{"compound": "BaSbBr", "space_group": "Fdd2", "system": "(010) surface, 10.2 Å film", "method": "GGA-PBEsol", "ionization energy [eV]": 3.59}
{"compound": "Sb2STe2", "space_group": "C2/m, monoclinic", "system": "ultrathin sheet, 2-layer", "method": "PBE+D3(BJ)", "ionization energy [eV]": 4.82}
{"compound": "aluminum antimonide", "system": "(110) surface, 17.4 Å thin film", "measured": "ionisation energy = 5.22 eV ((110) face)", "method": "PBE+D4", "ionization energy [eV]": 4.92}
{"compound": "ordered Mg0.8Zn0.2O", "space_group": "C2/m, monoclinic", "system": "(100) surface, 4.3 Å thin film", "method": "r²SCAN", "ionization energy [eV]": 4.46}
{"compound": "zinc blende boron phosphide", "system": "(110) surface, 6.4 Å thin film", "method": "HSE06@PBE", "ionization energy [eV]": 6.21}
{"compound": "ordered HgS0.5Se0.5", "space_group": "P3m1, trigonal", "system": "(11-20) surface, 6.4 Å thin film", "method": "GGA-PBEsol", "ionization energy [eV]": 5.61}
{"compound": "wurtzite gallium phosphide", "space_group": "P63mc, hexagonal", "system": "(11-20) surface, 3.8 Å thin film", "measured": "GaP (F-43m): ionisation energy = 5.86 eV", "method": "HSE06@PBE", "ionization energy [eV]": 6.28}
{"compound": "indium nitride", "space_group": "F-43m, cubic", "system": "(110) surface, 7.1 Å thin film", "method": "LDA", "ionization energy [eV]": 5.65}
{"compound": "CuPt-ordered Ga0.5Al0.5As", "system": "(11-20) surface, 16.0 Å thin film", "method": "optB88-vdW", "ionization energy [eV]": 5.32}
{"compound": "ordered In0.25Ga0.25Al0.5Sb", "space_group": "R3m, rhombohedral", "system": "(11-20) surface, 11.0 Å thin film", "method": "GGA-PBE", "ionization energy [eV]": 4.67}
{"compound": "ZrSSe", "space_group": "C2/m, monoclinic", "system": "ultrathin sheet, 2-layer", "method": "r2SCAN+D3(BJ)", "ionization energy [eV]": 6.25}
{"compound": "ordered Sn0.2Ge0.8", "space_group": "C2/m, monoclinic", "system": "(100) surface, H-terminated 6.1 Å slab", "method": "r²SCAN", "ionization energy [eV]": 4.95}